Calculated properties

monoclinic Co3NiSi8 (C2/m, No. 12), uniaxial [001] strain of -3.6% | GFN1-xTB (tight binding) | volume: 13.8 Å³/atom
ScInN2 (R-3m), -2.4% biaxial strain in the (0001) plane, other dimensions held | PET-OMat-S (machine-learned potential) | E_strained − E_unstrained: 20.54 meV/atom | average in-plane normal stress (+ tensile, − compressive): -11.82 GPa
orthorhombic ordered Ge0.5Si0.5O2 (Cmmm, No. 65), uniaxial [010] strain of +1% | GW (G0W0@LDA) | calculated smallest valence-to-conduction band gap at the same k-point: 5.370 eV
rhombohedral B6N5P (R3, No. 146), -2.4% biaxial strain parallel to (0001) | PET-OMat-S (machine-learned potential) | volume: 6.6 Å³/atom
tetragonal GeSi5 (I-4m2, No. 119), -0.5% biaxial strain parallel to (110) | Tersoff (force field) (remark: without LO-TO splitting) | ω_max(Γ): 530 cm^-1
fluorite ZrO2 | r2SCAN (remark: without LO-TO splitting) | ω_max(Γ): 575 cm^-1; vs experimental value: ZrO2 (monoclinic, P21/c): highest zone-centre phonon = 757 cm⁻¹ (highest Raman-active mode, Raman spectroscopy)
monoclinic SbTaBr8 (P2/m, No. 10) | SevenNet-0+D3(BJ) (machine-learned potential) | minimum optical phonon frequency ω_min at the Γ point (imaginary modes negative): -25.45 cm^-1
CrTe2, ultrathin sheet, uniaxial strain of -1.6% parallel to the shortest primitive vector | PBE | density of states within about 0.2 eV of the Fermi energy: 0.577 states/eV per atom | degree of spin polarisation around EF: 66.60 % | max. atomic spin moment ms: 2.688 Bohr magnetons
GeSi3 (P-4m2), +2.4% biaxial strain in the (100) plane | PBEsol | volume: 21.4 Å³/atom
cubic Li5AsO (F-43m, No. 216) | PBEsol | minimum optical phonon frequency ω_min at the Γ point (imaginary modes negative): -165.8 cm^-1
monoclinic ordered ZnS0.75Te0.25 (Cm, No. 8) | PBE+D3(BJ) | bulk modulus: 64 GPa
orthorhombic CdAl2O4 (Pnma, No. 62) | PBE | volume: 10.9 Å³/atom
monoclinic InGaO3 (C2/m) | HSE06@PBE | calculated energy band gap: 3.37 eV; vs experimental value: band gap = 3.3 eV (β-Ga2O3 type, approximate)
WMo2TaTe8 (Pm) | rev-vdW-DF2 | volume: 26.4 Å³/atom
rhombohedral LuYAl2O6 (R32, No. 155), under 6 GPa | r2SCAN | dilatation ΔV/V: -2.609 %
monoclinic Cu2ZnSnSSe3 (Cm, No. 8), +2% biaxial strain parallel to (001) | PET-OMat-S (machine-learned potential) | volume: 23.3 Å³/atom
monoclinic V2TaTiC4 (P2/c, No. 13), under biaxial strain of +1.5% in the (100) plane, other dimensions fixed | GFN1-xTB (tight binding) (remark: doubtful: it relaxed to a cell whose proportions differ from the given one's by over 8%) | E_strained − E_unstrained: 8.489 meV/atom | average in-plane normal stress (+ tensile, − compressive): 9.907 GPa
HgBrI (P-4m2) | r²SCAN+D3(BJ) | volume: 37.1 Å³/atom
HfPtSSe3, ultrathin sheet, strained +1% along both in-plane axes | PBEsol | average nearest-neighbor distance: 2.502 Å | distance between the outermost atomic planes: 3.245 Å | shortest S–neighbor distance in the first coordination shell: 2.481 Å | longest S–neighbour distance in the first coordination sphere: 2.483 Å
half-Heusler YAuSn | CHGNet 0.3.0 (machine-learned potential) | volume: 25.7 Å³/atom; vs experimental value: YAuSn (P63mc): volume = 22.87 Å³/atom (diffraction)
HfTiO4 (P-421m), +0.5% uniaxial strain along [100] | rev-vdW-DF2 (remark: doubtful) | electron effective mass: 3.93 m₀
orthorhombic Sc2InGa3N6 (Amm2, No. 38) | LDA | directionally averaged hole effective mass (harmonic mean): 0.676 m₀
SnZnTe2, sheet | PBEsol (remark: without LO-TO splitting) | ω_max(Γ): 213 cm^-1
monoclinic Ag3Zn3InSn (Pm, No. 6) | PBE (remark: doubtful: it includes the strain energy of another functional's geometry) | ΔEf: 0.06 eV/atom